DFT results

ordered Cd0.2Zn0.8S0.6Se0.4 (space group R3m, rhombohedral) | PET-MAD-S 1.6 (machine-learned potential) (remark: without LO-TO splitting) | highest Γ-point phonon frequency: 335 1/cm
beryllium selenate (BeSeO4) (space group I-4, tetragonal), on the lattice of BeSO4 | PBEsol (remark: without LO-TO splitting) | highest Γ-point phonon frequency: 867 1/cm
intermetallic Fe2CoMn (space group Cmcm, orthorhombic) | PET-OMat-S (machine-learned potential) (remark: without LO-TO splitting) | highest Γ-point phonon frequency: 304 1/cm
Zn2SeTe (space group P3m1), +3% uniaxial strain along [0001], other dimensions held | LDA (remark: without LO-TO splitting) | highest Γ-point phonon frequency: 204 1/cm
lead bromide (PbBr2), nanosheet | PBE (remark: without LO-TO splitting) | highest Γ-point phonon frequency: 134 1/cm
ScGa3Al2P6 (space group P3m1) | PET-MAD-S 1.6+D3(BJ) (machine-learned potential) (remark: without LO-TO splitting) | highest Γ-point phonon frequency: 463 1/cm
ordered In0.25Ga0.75Te0.5Se0.5 (space group P3m1, trigonal) | SevenNet-0+D3(BJ) (machine-learned potential) (remark: without LO-TO splitting) | highest Γ-point phonon frequency: 259 1/cm
intermetallic CaMg2Bi2 (space group P-3m1, trigonal), -1.5% uniaxial strain along [11-20] | SevenNet-0 (machine-learned potential) (remark: without LO-TO splitting) | highest Γ-point phonon frequency: 187 1/cm
AsIn2N (space group P3m1, trigonal) | LDA (remark: without LO-TO splitting) | highest Γ-point phonon frequency: 490 1/cm
iron palladium (FePd) (space group Pm-3m, cubic) | PBEsol (remark: not the ground state; without LO-TO splitting) | highest Γ-point phonon frequency: 180 1/cm
ordered Al1.5Ga0.5S3 (space group R3, rhombohedral), +1.5% uniaxial strain along [0001] | PBE (remark: without LO-TO splitting) | highest Γ-point phonon frequency: 377 1/cm
t-tellurium, at 4 GPa | LDA (remark: without LO-TO splitting) | highest Γ-point phonon frequency: 129 1/cm; vs measured: Te (crystalline tellurium, P3121) at ambient pressure: highest zone-centre phonon = 142 cm⁻¹ (Raman scattering)
tetragonal PbTiO3 (space group P4mm), +1.6% biaxial strain in the (001) plane, other dimensions held | PBE (remark: doubtful: it relaxed to a cell whose proportions differ from the given one's by over 8%; without LO-TO splitting) | highest Γ-point phonon frequency: 772 1/cm; vs measured: unstrained PbTiO3 (tetragonal, P4mm): highest zone-centre phonon = 794 cm⁻¹ (single crystal, A1(LO3) mode, Raman)
In2GaAlP4 (space group R3m), at 2 GPa | PBEsol (remark: without LO-TO splitting) | highest Γ-point phonon frequency: 443 1/cm
titanium dioxide (TiO2) (space group P3_221, trigonal) | PBE (remark: without LO-TO splitting) | highest Γ-point phonon frequency: 953 1/cm; vs measured: TiO2 (rutile, P42/mnm): highest zone-centre phonon = 826 cm⁻¹ (B2g, highest Raman-active mode)
LiNbS3 (lithium niobium sulfide) (space group R3c, rhombohedral) | PET-MAD-S 1.6 (machine-learned potential) (remark: without LO-TO splitting) | highest Γ-point phonon frequency: 450 1/cm
SnSiO4 (space group C2/m) | MACE-MPA-0 (machine-learned potential) (remark: without LO-TO splitting) | highest Γ-point phonon frequency: 1090 1/cm
wurtzite gallium nitride (space group P6_3mc, hexagonal), +2% uniaxial strain along [1-100], other dimensions held | PBE (remark: without LO-TO splitting) | highest Γ-point phonon frequency: 641 1/cm; vs measured: unstrained GaN (P63mc): highest zone-centre phonon = 692 cm⁻¹ (300 K, inelastic x-ray scattering)
PbZrO2Se (space group P4/mmm) | LDA (remark: without LO-TO splitting) | highest Γ-point phonon frequency: 439 1/cm
LaSSbZn (space group P4/nmm, tetragonal) | SevenNet-l3i5 (machine-learned potential) (remark: doubtful: it relaxed to a cell whose proportions differ from the given one's by over 8%; without LO-TO splitting) | highest Γ-point phonon frequency: 269 1/cm
B2 nickel monoaluminide (space group Pm-3m, cubic), +1.6% biaxial strain in the (111) plane | PBEsol (remark: without LO-TO splitting) | highest Γ-point phonon frequency: 311 1/cm
CoNi2Cu2 (space group R-3m) | EAM (force field) (remark: without LO-TO splitting) | highest Γ-point phonon frequency: 298 1/cm
CdI2-type MgI2 (space group P-3m1), +0.8% biaxial strain in the (0001) plane | rVV10 (remark: without LO-TO splitting) | highest Γ-point phonon frequency: 243 1/cm
BiGeSbSe4 (space group I-4m2, tetragonal) | PET-MAD-S 1.6 (machine-learned potential) (remark: without LO-TO splitting) | highest Γ-point phonon frequency: 142 1/cm
zinc-blende mercury telluride | PET-OMAD-S (machine-learned potential) (remark: without LO-TO splitting) | highest Γ-point phonon frequency: 109 1/cm; vs measured: HgTe (zinc blende, F-43m): highest zone-centre phonon = 116 cm⁻¹ (film, 1.5 K, resonant Raman scattering)
AlCl3, sheet | LDA (remark: without LO-TO splitting) | highest Γ-point phonon frequency: 502 1/cm
CN2Ti3 (space group P-3m1, trigonal) | CHGNet 0.3.0 (machine-learned potential) (remark: without LO-TO splitting) | highest Γ-point phonon frequency: 564 1/cm
GeAsO3 (space group Fm-3m) | SevenNet-l3i5 (machine-learned potential) (remark: without LO-TO splitting) | highest Γ-point phonon frequency: 672 1/cm
wurtzite cadmium selenide (space group P6_3mc, hexagonal), +2% uniaxial strain along [0001] | PET-OMAD-S+D3(BJ) (machine-learned potential) (remark: without LO-TO splitting) | highest Γ-point phonon frequency: 190 1/cm
SSeSn (space group P-3m1, trigonal), +1.5% biaxial strain in the (0001) plane, other dimensions held | PBE+D3(BJ) (remark: without LO-TO splitting) | highest Γ-point phonon frequency: 310 1/cm
anti-K2NiF4-type As2Ca4O, -1% uniaxial strain along [001] | PBEsol (remark: without LO-TO splitting) | highest Γ-point phonon frequency: 427 1/cm
zinc-blende Si0.5Ge0.5 | PBEsol (remark: without LO-TO splitting) | highest Γ-point phonon frequency: 410 1/cm; vs measured: Si0.5Ge0.5 (diamond-type random alloy, Fd-3m): highest zone-centre phonon = 490 cm⁻¹ (film, 300 K, Raman scattering)